Calculated properties

* K3LiMn2Br9 (#164): r2SCAN+U+rVV10 nearest-neighbour bond length d(Mn–Br) 2.55 Å, nearest-neighbour bond length d(Li–Br) 2.64 Å, nearest-neighbour bond length d(K–Br) 3.63 Å
* Ba2NiPdN (P4/mmm): r2SCAN heat of formation -0.54 eV/atom
* AgGa5 (#65): r2SCAN interband contribution to ε2 at 0.5 eV 122, interband contribution to ε2 at 0.75 eV 92, interband contribution to ε2 at 1 eV 83, interband contribution to ε2 at 1.25 eV 58, interband contribution to ε2 at 1.5 eV 47, interband contribution to ε2 at 2 eV 21
* CoSi3P3 (#4): GW (G0W0@r2SCAN) calculated min. direct gap 1.81 eV, Z_VBM 0.71, CBM quasiparticle weight Z 0.75 [experiment: smallest direct gap 1.63 eV (powder, diffuse reflectance)]
* Pu2Ti2O7 (C2/m): r2SCAN abs(m_spin) on Pu (SOC) 4.17 Bohr magnetons
* Li8Mn4O11 (P1): r2SCAN+U electron effective mass m* 38.00 m_e
* CaSb3O(PO4)3 (#11): r2SCAN average partial charge on calcium by Bader partitioning 1.72 e, average partial charge on antimony by Bader partitioning 2.11 e, average partial charge on phosphorus by Bader partitioning 3.87 e, average partial charge on oxygen by Bader partitioning -1.51 e
* CuScSnTe3 (#63): r2SCAN+rVV10 formation energy relative to the convex hull 46 meV per atom, atomisation energy per atom 3.89 eV/atom, density 6.44 g/cm³, energy of formation including the spin-orbit interaction -0.657 eV/atom